Computed values

| formula | space group | system | theory | result | experiment |
|---|---|---|---|---|---|
| MoSSe | Cm, monoclinic | freestanding sheet, 1L nanosheet | PBE+D3(BJ) | mean NN distance 2.442 Å; geometric thickness (center to center of the outermost atoms) 3.385 Å; lattice constant a 3.217 Å; b lattice parameter 5.565 Å | - |
| K2PdO2 | Immm | (010) surface, 10.5 Å film | r2SCAN | ionization energy 2.0 eV | - |
| rhombohedral NaNbO3 | R3c, rhombohedral | - | PET-OMAD-S (machine-learned potential) | average volume per atom 12 Å^3/atom | volume 11.93 Å³/atom (84 K, diffraction) |
| Au3NbSe2S2 | Cmm2, orthorhombic | - | PBE | electron effective mass m* 0.22 m0 | - |
| Ag6InSn | P4/mmm, tetragonal | neutral point defect Vac_Sn, 32-atom simulation cell, with respect to the elemental phases | MACE-MPA-0 (machine-learned potential) | formation energy 0.8 eV | - |
| SnSO4 | Pnma | - | rev-vdW-DF2 | lattice constant a 8.575 Å; b lattice parameter 5.437 Å; lattice parameter c 7.047 Å; density 4.342 g/cm^3; mean NN distance 1.630 Å; mean spacing of neighbouring layers 4.287 Å | a = 8.799, b = 5.319, c = 7.115 Å (diffraction, on the paper's own axes), density 4.18 g/cm³ (293 K) |
| CoPdPtNi | Pm, monoclinic | - | PET-OMat-S (machine-learned potential) | formation energy 0.0 eV/atom | - |
| Ti2HfCN2 | Imm2, orthorhombic | - | PBEsol | average volume per atom 10 Å^3/atom | - |